Relaxed structures from a DFT study of vanadium (V, which isn't a vacancy) on Si's site in ZrSiO4 (I41/amd)

They can include metastable forms and reference structures, such as a clean host or a free molecule. Learned potentials proposed many of the starting structures, and made any amorphous part.

A periodic cell (O64Si15VZr16, charge +1), relaxed in r2SCAN with forces of up to 0.34 eV/Å left:
96
Lattice="6.6226 -6.6226 5.988 6.6226 6.6226 5.988 -6.6226 -6.6226 5.988" pbc="T T T"
O -1.216 -1.653 2.662
O 1.216 -1.65 2.662
Si 0 -1.652 3.739
Zr 3.391 1.655 3.766
O 3.315 -2.876 4.169
O 3.318 -0.434 4.17
O 0 -2.868 4.815
O 0 -0.413 4.796
Zr 0 -4.968 5.24
Si 3.312 -1.656 5.241
O -4.558 -4.968 5.686
O -2.101 -4.967 5.665
O 2.1 -4.968 5.664
O 4.557 -4.966 5.685
O 2.099 1.656 5.675
O 4.544 1.656 5.677
O 2.09 -1.652 6.309
O 4.535 -1.652 6.31
Si -3.317 -4.968 6.74
Si 3.316 -4.967 6.74
Zr -0.001 -1.665 6.733
Zr 6.623 -1.578 6.713
Si 3.316 1.655 6.747
Zr 6.624 4.888 6.714
O 6.618 -6.248 7.113
O 6.625 -3.684 7.122
O 0 -6.185 7.157
O 0 -3.751 7.156
O 6.623 0.449 7.161
O 6.623 2.861 7.162
O -3.313 -6.184 7.817
O 3.316 -6.184 7.816
O -3.316 -3.752 7.818
O 3.316 -3.752 7.818
O 3.318 0.436 7.816
O 3.318 2.873 7.817
Zr -3.31 -8.281 8.231
Zr 3.311 -8.28 8.236
Si 0.001 -4.967 8.223
V 6.623 -4.968 8.233
Zr 3.309 -1.656 8.233
Si 6.622 1.655 8.246
O -1.218 -8.272 8.652
O 1.219 -8.271 8.651
O -1.219 -1.665 8.652
O 1.22 -1.665 8.652
O 5.407 -1.659 8.651
O 7.839 -1.658 8.651
O -1.207 -4.968 9.306
O 1.209 -4.968 9.306
O 7.905 -4.975 9.35
O 5.404 1.654 9.312
O 7.84 1.654 9.312
O 5.343 -4.968 9.351
Si 0 -8.274 9.722
Si 0 -1.663 9.72
Si 6.623 -1.661 9.728
Zr 3.319 1.655 9.737
Zr 9.926 1.655 9.736
Zr 3.234 -4.967 9.755
O 3.307 -9.499 10.158
O 3.306 -7.055 10.158
O 3.307 -2.879 10.158
O 9.938 -2.88 10.158
O 3.308 -0.436 10.158
O 9.939 -0.435 10.159
O 0 -9.492 10.793
O 0 -7.047 10.792
O 0 -2.889 10.792
O 6.625 -2.904 10.781
O 0 -0.445 10.791
O 6.623 -0.445 10.804
Zr 0.001 -11.59 11.151
Si 3.311 -8.278 11.228
Zr 0 -4.969 11.225
Si 3.311 -1.657 11.229
Si 9.934 -1.657 11.228
Zr 6.619 -4.97 11.306
O 2.079 -4.967 11.664
O 4.524 -4.967 11.664
O 2.088 -8.274 12.298
O 4.532 -8.276 12.298
O 2.087 -1.661 12.297
O 4.533 -1.661 12.298
O 8.714 -1.661 12.299
O 11.158 -1.663 12.297
Si 3.307 -4.968 12.736
Zr 6.621 -1.648 12.719
O 6.624 -6.189 13.155
O 6.625 -3.747 13.156
O 3.301 -6.186 13.805
O 3.301 -3.749 13.806
Zr 3.315 -8.276 14.221
Si 6.622 -4.968 14.223
O 5.401 -4.968 15.29
O 7.844 -4.968 15.29

A periodic cell (O64Si15VZr16, charge -1, atomic moments summing to 1.8 μB), relaxed in r2SCAN with forces of up to 0.46 eV/Å left:
96
Lattice="6.6226 -6.6226 5.988 6.6226 6.6226 5.988 -6.6226 -6.6226 5.988" pbc="T T T"
O -1.22 -1.635 2.669
O 1.22 -1.634 2.67
Si 0 -1.65 3.736
Zr 3.308 1.655 3.794
O 3.31 -2.874 4.171
O 3.327 -0.443 4.172
O 0 -2.882 4.799
O 0 -0.453 4.832
Zr 0 -4.968 5.239
Si 3.312 -1.657 5.241
O -4.516 -4.969 5.649
O 4.516 -4.967 5.647
O -2.086 -4.968 5.681
O 2.087 -4.968 5.681
O 4.548 1.655 5.69
O 2.105 1.655 5.758
O 2.092 -1.658 6.309
O 4.527 -1.642 6.308
Si -3.318 -4.968 6.744
Si 3.319 -4.968 6.743
Zr -0.001 -1.658 6.72
Zr 6.623 -1.662 6.685
Zr 6.624 4.971 6.688
Si 3.342 1.654 6.777
O 6.621 -6.277 6.95
O 6.624 -3.658 6.951
O 0.001 -6.183 7.151
O 0.001 -3.751 7.151
O 6.622 0.437 7.17
O 6.623 2.873 7.171
O -3.333 -6.188 7.811
O 3.333 -6.188 7.81
O -3.334 -3.749 7.811
O 3.333 -3.749 7.811
O 3.349 0.43 7.839
O 3.349 2.879 7.84
Zr -3.323 -8.27 8.231
Zr 3.323 -8.269 8.236
Si 0 -4.967 8.231
V 6.623 -4.968 8.234
Zr 3.322 -1.668 8.233
Si 6.623 1.655 8.239
O -1.225 -8.24 8.629
O 1.225 -8.24 8.628
O -1.225 -1.695 8.629
O 1.225 -1.695 8.629
O 5.403 -1.678 8.657
O 7.843 -1.678 8.657
O -1.219 -4.968 9.297
O 1.22 -4.968 9.297
O 5.405 1.654 9.317
O 7.839 1.654 9.317
O 5.313 -4.969 9.517
O 7.933 -4.97 9.518
Si 0 -8.248 9.69
Si 0 -1.687 9.69
Si 6.623 -1.663 9.725
Zr 3.314 1.655 9.749
Zr 9.93 1.655 9.747
Zr 3.318 -4.968 9.783
O 3.312 -9.498 10.16
O 3.296 -7.064 10.161
O 3.297 -2.87 10.159
O 9.948 -2.871 10.159
O 3.314 -0.438 10.159
O 9.933 -0.438 10.16
O 0 -9.485 10.709
O 0 -0.451 10.71
O 0 -7.041 10.779
O 0 -2.893 10.779
O 6.624 -2.862 10.819
O 6.623 -0.432 10.788
Zr 0.001 -11.59 11.202
Si 3.312 -8.279 11.228
Zr 0 -4.966 11.227
Si 3.312 -1.656 11.228
Si 9.934 -1.656 11.228
Zr 6.621 -4.97 11.255
O 2.074 -4.967 11.678
O 4.517 -4.967 11.746
O 2.096 -8.264 12.296
O 4.53 -8.282 12.296
O 2.096 -1.671 12.295
O 4.531 -1.655 12.296
O 8.716 -1.655 12.297
O 11.149 -1.672 12.296
Zr 6.622 -1.653 12.707
Si 3.281 -4.968 12.766
O 6.623 -6.2 13.168
O 6.624 -3.735 13.168
O 3.272 -6.193 13.827
O 3.273 -3.743 13.828
Zr 3.302 -8.289 14.221
Si 6.623 -4.968 14.222
O 5.39 -4.968 15.277
O 7.855 -4.968 15.276

A periodic cell (O64Si15VZr16, charge -3), relaxed in r2SCAN with forces of up to 0.16 eV/Å left:
96
Lattice="6.6226 -6.6226 5.988 6.6226 6.6226 5.988 -6.6226 -6.6226 5.988" pbc="T T T"
O -1.205 -1.65 2.671
O 1.233 -1.608 2.672
Si 0.01 -1.647 3.734
Zr 3.312 1.664 3.805
O 3.303 -2.868 4.16
O 3.352 -0.443 4.181
O 0.021 -2.89 4.788
O -0.02 -0.478 4.853
Zr 0.001 -4.968 5.232
Si 3.319 -1.659 5.237
O 4.487 -4.918 5.61
O -4.515 -4.982 5.66
O -2.085 -4.952 5.68
O 2.077 -4.964 5.687
O 4.563 1.659 5.692
O 2.123 1.679 5.773
O 2.096 -1.659 6.3
O 4.529 -1.654 6.305
Si -3.315 -4.96 6.747
Si 3.324 -4.955 6.735
Zr 0.006 -1.657 6.721
Zr 6.635 -1.685 6.675
Zr 6.636 4.999 6.681
Si 3.361 1.664 6.781
O 6.448 -6.259 6.918
O 6.651 -3.668 6.95
O 0.004 -6.18 7.142
O 0.001 -3.754 7.15
O 6.629 0.435 7.166
O 6.623 2.87 7.171
O -3.314 -6.177 7.809
O 3.353 -6.179 7.791
O -3.333 -3.742 7.813
O 3.337 -3.742 7.805
O 3.362 0.435 7.835
O 3.373 2.88 7.848
Zr -3.31 -8.257 8.231
Zr 3.343 -8.259 8.228
Si 0.013 -4.971 8.229
V 6.68 -4.991 8.223
Zr 3.335 -1.665 8.228
Si 6.621 1.652 8.233
O -1.206 -8.223 8.62
O 1.24 -8.231 8.624
O -1.211 -1.691 8.63
O 1.236 -1.702 8.618
O 5.415 -1.676 8.657
O 7.852 -1.673 8.654
O -1.203 -4.969 9.296
O 1.235 -4.97 9.287
O 5.409 1.646 9.316
O 7.84 1.651 9.309
O 7.943 -5.101 9.54
O 5.351 -4.944 9.505
Si 0.013 -8.234 9.682
Si 0.017 -1.689 9.684
Si 6.633 -1.663 9.718
Zr 3.31 1.658 9.745
Zr 9.933 1.662 9.735
Zr 3.369 -4.958 9.777
O 3.314 -9.502 10.163
O 3.323 -7.066 10.157
O 3.302 -2.858 10.158
O 9.94 -2.863 10.151
O 3.326 -0.431 10.161
O 9.935 -0.434 10.161
O -0.007 -9.472 10.691
O 0.038 -0.453 10.693
O 0.015 -7.033 10.772
O 0.01 -2.892 10.771
O 6.65 -2.857 10.811
O 6.631 -0.43 10.78
Zr -0.016 -11.586 11.219
Si 3.324 -8.279 11.222
Zr 0.016 -4.961 11.222
Zr 6.629 -4.977 11.226
Si 9.935 -1.654 11.224
Si 3.321 -1.648 11.227
O 2.082 -4.96 11.675
O 4.522 -4.977 11.751
O 2.11 -8.258 12.286
O 4.537 -8.295 12.294
O 2.11 -1.652 12.297
O 4.542 -1.653 12.284
O 8.716 -1.653 12.29
O 11.146 -1.685 12.283
Zr 6.63 -1.659 12.706
Si 3.286 -4.962 12.761
O 6.636 -6.202 13.167
O 6.623 -3.738 13.169
O 3.271 -6.186 13.82
O 3.283 -3.739 13.822
Zr 3.311 -8.281 14.217
Si 6.629 -4.97 14.219
O 5.396 -4.977 15.267
O 7.863 -4.965 15.268

A periodic cell (O64Si15VZr16, charge -3, atomic moments summing to 3.4 μB), relaxed in r2SCAN with forces of up to 0.22 eV/Å left:
96
Lattice="6.6226 -6.6226 5.988 6.6226 6.6226 5.988 -6.6226 -6.6226 5.988" pbc="T T T"
O -1.217 -1.622 2.673
O 1.217 -1.619 2.67
Si 0.001 -1.64 3.735
Zr 3.277 1.652 3.799
O 3.312 -2.867 4.172
O 3.332 -0.435 4.181
O 0.001 -2.885 4.784
O 0.002 -0.465 4.851
Zr 0.001 -4.967 5.242
Si 3.315 -1.654 5.239
O -4.51 -4.97 5.64
O 4.509 -4.966 5.638
O -2.085 -4.965 5.692
O 2.084 -4.966 5.695
O 4.555 1.658 5.696
O 2.111 1.66 5.803
O 2.103 -1.66 6.308
O 4.533 -1.638 6.3
Si -3.326 -4.968 6.746
Si 3.327 -4.968 6.746
Zr 0.002 -1.668 6.718
Zr 6.622 -1.685 6.675
Zr 6.621 5.009 6.685
Si 3.359 1.656 6.794
O 6.615 -6.266 6.9
O 6.624 -3.649 6.881
O -0.002 -6.176 7.144
O 0 -3.759 7.149
O 6.623 0.441 7.17
O 6.623 2.879 7.175
O -3.342 -6.185 7.808
O 3.343 -6.186 7.807
O -3.35 -3.752 7.81
O 3.351 -3.752 7.811
O 3.371 0.427 7.845
O 3.375 2.88 7.849
Zr -3.323 -8.264 8.239
Zr 3.324 -8.265 8.234
Si 0 -4.97 8.23
V 6.625 -4.944 8.235
Zr 3.324 -1.67 8.233
Si 6.622 1.658 8.237
O -1.227 -8.217 8.619
O 1.227 -8.215 8.619
O -1.225 -1.715 8.624
O 1.226 -1.715 8.624
O 5.407 -1.689 8.656
O 7.839 -1.69 8.656
O -1.219 -4.969 9.295
O 1.219 -4.97 9.295
O 5.416 1.652 9.323
O 7.83 1.653 9.321
O 5.316 -4.996 9.578
O 7.932 -4.99 9.578
Si 0 -8.229 9.671
Si 0.001 -1.701 9.679
Si 6.623 -1.671 9.72
Zr 3.318 1.654 9.749
Zr 3.346 -4.971 9.784
Zr 9.926 1.655 9.754
O 3.308 -9.489 10.161
O 3.291 -7.06 10.169
O 3.293 -2.877 10.165
O 9.953 -2.877 10.164
O 3.311 -0.448 10.162
O 9.934 -0.446 10.162
O 0.001 -9.478 10.66
O 0.003 -0.454 10.673
O 0 -7.034 10.771
O 0.001 -2.898 10.776
O 6.621 -2.86 10.82
O 6.624 -0.433 10.777
Zr -0.002 -11.588 11.202
Si 3.307 -8.277 11.229
Zr -0.001 -4.966 11.226
Si 3.307 -1.662 11.227
Si 9.938 -1.662 11.227
Zr 6.624 -4.977 11.252
O 2.068 -4.964 11.683
O 4.512 -4.961 11.789
O 2.091 -8.26 12.291
O 4.521 -8.282 12.296
O 2.091 -1.676 12.291
O 4.52 -1.661 12.294
O 8.725 -1.663 12.293
O 11.155 -1.677 12.289
Zr 6.624 -1.651 12.708
Si 3.264 -4.966 12.781
O 6.622 -6.201 13.174
O 6.622 -3.739 13.172
O 3.252 -6.194 13.833
O 3.249 -3.743 13.837
Zr 3.299 -8.293 14.223
Si 6.623 -4.968 14.222
O 5.391 -4.97 15.27
O 7.853 -4.969 15.271

A periodic cell (O64Si15VZr16, charge -2, atomic moments summing to 2.6 μB), relaxed in r2SCAN with forces of up to 0.16 eV/Å left:
96
Lattice="6.6226 -6.6226 5.988 6.6226 6.6226 5.988 -6.6226 -6.6226 5.988" pbc="T T T"
O -1.218 -1.622 2.67
O 1.219 -1.623 2.669
Si 0.001 -1.641 3.733
Zr 3.277 1.655 3.801
O 3.308 -2.876 4.175
O 3.328 -0.44 4.176
O 0 -2.881 4.791
O 0 -0.461 4.846
Zr 0 -4.967 5.242
Si 3.312 -1.656 5.239
O -4.504 -4.968 5.631
O 4.506 -4.967 5.634
O -2.086 -4.967 5.687
O 2.086 -4.968 5.689
O 4.553 1.655 5.696
O 2.108 1.655 5.8
O 2.093 -1.659 6.305
O 4.526 -1.641 6.305
Si -3.326 -4.968 6.746
Si 3.325 -4.968 6.747
Zr 0.001 -1.663 6.719
Zr 6.623 -1.691 6.68
Zr 6.622 4.997 6.675
Si 3.356 1.655 6.793
O 6.626 -6.277 6.891
O 6.627 -3.663 6.9
O 0 -6.179 7.146
O 0 -3.755 7.147
O 6.623 0.433 7.173
O 6.623 2.876 7.174
O -3.345 -6.187 7.809
O 3.345 -6.187 7.81
O -3.343 -3.749 7.809
O 3.343 -3.748 7.81
O 3.368 0.428 7.85
O 3.368 2.881 7.851
Zr -3.325 -8.264 8.238
Zr 3.325 -8.265 8.232
Si 0 -4.968 8.232
V 6.618 -4.977 8.234
Zr 3.326 -1.671 8.234
Si 6.623 1.653 8.235
O -1.226 -8.223 8.617
O 1.227 -8.222 8.618
O -1.226 -1.714 8.616
O 1.227 -1.714 8.616
O 5.404 -1.689 8.659
O 7.842 -1.688 8.659
O -1.221 -4.968 9.294
O 1.22 -4.968 9.294
O 5.412 1.655 9.322
O 7.834 1.654 9.322
O 5.314 -4.962 9.575
O 7.928 -4.962 9.57
Si 0 -8.235 9.675
Si 0 -1.702 9.674
Si 6.623 -1.67 9.722
Zr 3.318 1.655 9.746
Zr 3.342 -4.968 9.79
Zr 9.928 1.655 9.75
O 3.315 -9.497 10.162
O 3.296 -7.064 10.164
O 3.294 -2.871 10.163
O 9.951 -2.871 10.163
O 3.315 -0.437 10.163
O 9.932 -0.437 10.163
O 0 -9.483 10.669
O 0.001 -0.453 10.665
O 0 -7.039 10.773
O 0 -2.9 10.771
O 6.622 -2.848 10.837
O 6.623 -0.431 10.78
Zr 0 -11.591 11.204
Si 3.311 -8.279 11.228
Zr -0.001 -4.971 11.229
Si 3.311 -1.657 11.227
Si 9.935 -1.657 11.228
Zr 6.624 -4.965 11.25
O 2.07 -4.968 11.684
O 4.514 -4.968 11.79
O 2.097 -8.263 12.293
O 4.531 -8.282 12.293
O 2.098 -1.674 12.293
O 4.53 -1.654 12.294
O 8.716 -1.653 12.293
O 11.15 -1.674 12.292
Zr 6.624 -1.649 12.71
Si 3.266 -4.968 12.782
O 6.623 -6.204 13.175
O 6.623 -3.731 13.176
O 3.253 -6.195 13.84
O 3.254 -3.742 13.84
Zr 3.297 -8.294 14.223
Si 6.623 -4.968 14.222
O 5.386 -4.968 15.268
O 7.86 -4.968 15.268

A periodic cell (O64Si15VZr16, atomic moments summing to 0.9 μB), relaxed in r2SCAN with forces of up to 0.35 eV/Å left:
96
Lattice="6.6226 -6.6226 5.988 6.6226 6.6226 5.988 -6.6226 -6.6226 5.988" pbc="T T T"
O 1.224 -1.654 2.672
O -1.213 -1.639 2.657
Si 0 -1.656 3.736
Zr 3.345 1.646 3.774
O 3.317 -2.882 4.172
O 3.329 -0.445 4.167
O -0.002 -2.88 4.805
O -0.022 -0.44 4.816
Zr 0 -4.97 5.236
Si 3.311 -1.66 5.239
O -2.091 -4.968 5.671
O 2.092 -4.974 5.671
O 4.532 -4.994 5.659
O -4.53 -4.949 5.659
O 2.102 1.658 5.709
O 4.544 1.651 5.679
O 2.087 -1.655 6.304
O 4.529 -1.644 6.309
Si -3.316 -4.971 6.739
Si 3.317 -4.971 6.739
Zr -0.004 -1.662 6.723
Zr 6.619 -1.628 6.701
Zr 6.629 4.929 6.705
Si 3.328 1.653 6.759
O 6.71 -6.261 7.031
O 6.539 -3.682 7.031
O 0.002 -6.188 7.151
O 0 -3.753 7.152
O 6.621 0.439 7.164
O 6.624 2.864 7.164
O -3.316 -6.194 7.805
O 3.332 -6.184 7.818
O -3.332 -3.759 7.819
O 3.317 -3.749 7.806
O 3.329 0.432 7.825
O 3.336 2.877 7.823
Zr -3.314 -8.282 8.229
Zr 3.321 -8.275 8.234
Si 0 -4.971 8.224
V 6.623 -4.971 8.231
Zr 3.313 -1.662 8.23
Si 6.623 1.652 8.241
O -1.219 -8.264 8.639
O 1.226 -8.256 8.64
O -1.225 -1.684 8.64
O 1.22 -1.677 8.638
O 7.836 -1.68 8.646
O 5.401 -1.665 8.659
O -1.213 -4.973 9.299
O 1.214 -4.97 9.299
O 7.842 1.649 9.312
O 5.404 1.651 9.311
O 7.911 -5.057 9.433
O 5.335 -4.885 9.432
Si 0.003 -8.265 9.704
Si -0.002 -1.676 9.704
Si 6.624 -1.665 9.725
Zr 9.929 1.648 9.738
Zr 3.316 1.657 9.74
Zr 3.279 -4.967 9.763
O 3.316 -9.496 10.151
O 3.308 -7.058 10.161
O 3.296 -2.875 10.154
O 9.937 -2.883 10.159
O 3.307 -0.436 10.16
O 9.93 -0.447 10.151
O 0.007 -9.491 10.752
O 0 -7.049 10.785
O 0.001 -2.891 10.786
O 6.647 -2.881 10.804
O -0.005 -0.451 10.754
O 6.626 -0.44 10.794
Zr 0.002 -11.592 11.186
Si 3.311 -8.281 11.226
Zr 0 -4.97 11.225
Si 3.313 -1.659 11.226
Si 9.936 -1.661 11.226
Zr 6.621 -4.973 11.271
O 2.079 -4.97 11.667
O 4.521 -4.976 11.698
O 2.087 -8.279 12.291
O 4.526 -8.288 12.3
O 2.096 -1.676 12.296
O 4.536 -1.665 12.291
O 8.721 -1.656 12.301
O 11.158 -1.664 12.292
Si 3.295 -4.974 12.747
Zr 6.626 -1.655 12.713
O 6.622 -6.196 13.158
O 6.625 -3.745 13.158
O 3.286 -6.197 13.811
O 3.294 -3.753 13.814
Zr 3.305 -8.289 14.217
Si 6.623 -4.971 14.22
O 5.399 -4.972 15.284
O 7.847 -4.97 15.283

A periodic cell (O64Si15VZr16, charge -2, atomic moments summing to 2.6 μB), relaxed in r2SCAN with forces of up to 0.22 eV/Å left:
96
Lattice="6.6226 -6.6226 5.988 6.6226 6.6226 5.988 -6.6226 -6.6226 5.988" pbc="T T T"
O -1.23 -1.627 2.654
O 1.21 -1.617 2.659
Si -0.012 -1.637 3.72
Zr 3.266 1.663 3.8
O 3.293 -2.869 4.163
O 3.321 -0.435 4.167
O -0.009 -2.87 4.783
O -0.029 -0.445 4.82
Zr -0.011 -4.961 5.235
Si 3.301 -1.65 5.23
O -4.518 -4.964 5.627
O 4.491 -4.952 5.623
O -2.099 -4.96 5.681
O 2.074 -4.969 5.683
O 4.542 1.658 5.69
O 2.097 1.665 5.799
O 2.078 -1.646 6.289
O 4.51 -1.643 6.301
Si -3.338 -4.962 6.739
Si 3.315 -4.959 6.741
Zr -0.011 -1.654 6.708
Zr 6.611 -1.706 6.677
Zr 6.611 4.986 6.654
Si 3.347 1.661 6.788
O 6.593 -6.293 6.859
O 6.613 -3.675 6.91
O -0.013 -6.173 7.139
O -0.011 -3.748 7.138
O 6.61 0.429 7.169
O 6.613 2.872 7.164
O -3.358 -6.184 7.801
O 3.355 -6.18 7.804
O -3.354 -3.743 7.803
O 3.319 -3.737 7.799
O 3.356 0.432 7.844
O 3.36 2.888 7.846
Zr -3.334 -8.258 8.23
Zr 3.315 -8.259 8.223
Si -0.01 -4.959 8.225
V 6.609 -5.02 8.229
Zr 3.31 -1.666 8.226
Si 6.611 1.651 8.227
O -1.238 -8.22 8.612
O 1.217 -8.219 8.616
O -1.24 -1.711 8.605
O 1.215 -1.714 8.599
O 5.386 -1.688 8.66
O 7.829 -1.684 8.65
O -1.231 -4.963 9.286
O 1.211 -4.966 9.286
O 5.4 1.66 9.315
O 7.823 1.663 9.314
O 5.305 -4.87 9.573
O 7.92 -4.94 9.57
Si -0.012 -8.234 9.672
Si -0.01 -1.704 9.659
Si 6.611 -1.665 9.716
Zr 3.305 1.662 9.741
Zr 9.917 1.659 9.744
Zr 3.336 -4.96 9.782
O 3.304 -9.49 10.152
O 3.296 -7.061 10.152
O 3.27 -2.861 10.157
O 9.935 -2.861 10.154
O 3.302 -0.429 10.155
O 9.92 -0.432 10.156
O -0.001 -0.452 10.643
O -0.015 -9.482 10.667
O -0.014 -7.038 10.769
O -0.009 -2.9 10.757
O 6.628 -2.829 10.845
O 6.609 -0.421 10.77
Zr -0.014 -11.59 11.198
Si 3.3 -8.273 11.22
Zr -0.012 -4.972 11.218
Zr 6.614 -4.945 11.243
Si 9.922 -1.65 11.222
Si 3.298 -1.647 11.22
O 2.058 -4.962 11.679
O 4.5 -4.989 11.783
O 2.087 -8.258 12.285
O 4.517 -8.277 12.287
O 2.089 -1.667 12.29
O 11.139 -1.676 12.282
O 4.518 -1.647 12.285
O 8.708 -1.638 12.294
Zr 6.615 -1.638 12.706
Si 3.253 -4.969 12.777
O 6.614 -6.2 13.166
O 6.603 -3.724 13.171
O 3.234 -6.193 13.836
O 3.252 -3.736 13.828
Zr 3.283 -8.292 14.217
Si 6.611 -4.964 14.214
O 5.373 -4.969 15.26
O 7.849 -4.958 15.259
